First-principles data

Crystal  Space group  Theory  V/N [Å³/atom]  experiment
monoclinic Fe$_{2}$RhO$_{3}$(BO$_{3}$)  #6  r²SCAN+U  10.5  -
monoclinic Pr$_{11}$Bi$_{2}$V$_{6}$O$_{28}$(AsO$_{4}$)$_{5}$  #5  r²SCAN  14.9  -
AgBe4Pd5  No. 123  r²SCAN  12.1  -
monoclinic KSbP$_{2}$S$_{6}$  #4  r²SCAN  25.6  volume 24.63 Å³/atom (293 K, diffraction)
monoclinic Sr$_{7}$CuIr$_{16}$O$_{48}$  #5  r²SCAN  13.9  -
monoclinic CaSi$_{2}$O$_{5}$  -  r²SCAN  10.0  volume 10.00 Å³/atom (diffraction)
ScRhO3  Ibca  r²SCAN  11.4  -
tetragonal BeSi$_{5}$As$_{2}$  #115  r²SCAN  19.6  -
rhombohedral CaGe(BO$_{3}$)$_{2}$  #167  r²SCAN  10.1  -
orthorhombic YIrSi  #62  r²SCAN  17.9  -
monoclinic MgCd$_{2}$Te$_{3}$  #9  r²SCAN+rVV10  34.2  -
RbTeOF5  P1  r²SCAN  16.4  -